Simulation summary

rhombohedral CoCuMn3Zr (R3m) by AM05 (remark: doubtful: it includes the strain energy of another functional's geometry) → ΔH_mix relative to ZrCo4Cu (F-43m) and ZrMn4Cu (F-43m) 3.448 meV/atom
trigonal ordered SnSi1.5Ge0.5C2 (P3m1) by HSE06 hybrid DFT → min. optical phonon freq. at Γ (imag. as negative) 72.98 cm⁻¹
tetragonal CsCuNa4O2Se (P4/mmm) by DFT-LDA → theoretical band-gap energy 1.1 eV
monoclinic ordered Cd0.5Hg0.5S0.5Te0.5 (Cm) by PET-OMAD-S (machine-learned potential) → min. optical phonon freq. at Γ (imag. as negative) 19.20 cm⁻¹
hexagonal CrTe2 (P6_3/mmc) by r²SCAN+rVV10+SOC (remark: not the ground state; doubtful) → atomic volume 25 Å³ per atom
MgGa2PbN4 (I-42m) by r2SCAN meta-GGA → density 6.773 g/cm³, mean nearest-neighbor separation 2.008 Å, lattice parameter along the a axis 4.678 Å, lattice constant c 9.567 Å, Pb-site bond length averaged over the 4 nearest neighbours 2.173 Å
monoclinic Al2Te3 (Cc), at 0.5 GPa by TPSSh → theoretical E_g^dir 2.220 eV [lab value: Al2Te3 (hexagonal, P63mc) at ambient pressure: band gap 2.3 eV]
rhombohedral ordered In0.8Ga0.2N (R-3m), on the lattice of Sc4GaN5 by HSE06 hybrid DFT → theoretical E_g^dir 2.225 eV [lab value: In0.8Ga0.2N (alloy, P63mc): band gap 0.98 eV (film, 10 K, photoluminescence)]